Calculated properties

Task: estimate the HSE result for CaMgAgAuGa (space group #20).
Answer: calculated E_g 0.0 eV

Q: What does GGA-PBEsol give for V6AlSn (space group #38) (remark: without LO-TO splitting)?
A: The highest Γ-point phonon frequency is 373 1/cm.

Q: What does MACE-MPA-0+D3(BJ) (machine-learned potential) give for CO2 (carbon dioxide) (space group #166)?
A: The V/N is 18 Å^3/atom.
Experiment gives CO2 (Pa-3) a volume of 14.82 Å³/atom (150 K, diffraction).

Q: What does PET-OMat-S (machine-learned potential) give for Li3CeBi2 (space group #164) (+0.75% biaxial strain parallel to (10-10)) (remark: without LO-TO splitting)?
A: The highest Γ-point phonon frequency is 343 1/cm.

Q: What does HSE give for CoNi2Cd3 (space group #123) (remark: without LO-TO splitting)?
A: The highest Γ-point phonon frequency is 208 1/cm.

Task: estimate the r²SCAN result for CsNaSe (space group P4/nmm).
Answer: calculated E_g 2.7 eV

Q: What does PET-OMat-S (machine-learned potential) give for ordered In0.5Al0.25Ga0.25Sb0.25As0.75 (space group #8)?
A: The bulk modulus B_0 is 51 GPa.

Task: estimate the PET-OMAD-S (machine-learned potential) result for CaAl2C2 (space group #164).
Answer: lowest zone-centre optic mode frequency (negative when imaginary) 198.1 1/cm